DFT results

According to SevenNet-0 (machine-learned potential), Li₄Mg (C2/m, No. 12) has a shear modulus (VRH average) of 7.96 GPa and a polycrystalline Young's modulus (Hill) of 20.85 GPa. When Li4Mg (alloy, Im-3m) is measured, the shear modulus is 6.6 GPa (298 K, Hill average of elastic constants measured by nanoindentation) and the Young's modulus is 17.8 GPa (298 K, Hill average of elastic constants measured by nanoindentation). At the HSE06@PBE level, O₃PbS₃Sb₂ (Cm, No. 8) shows a calculated largest energy gap near the Fermi level of 2.803 eV and a calculated energy of the lowest unoccupied state relative to the highest occupied state of 2.803 eV.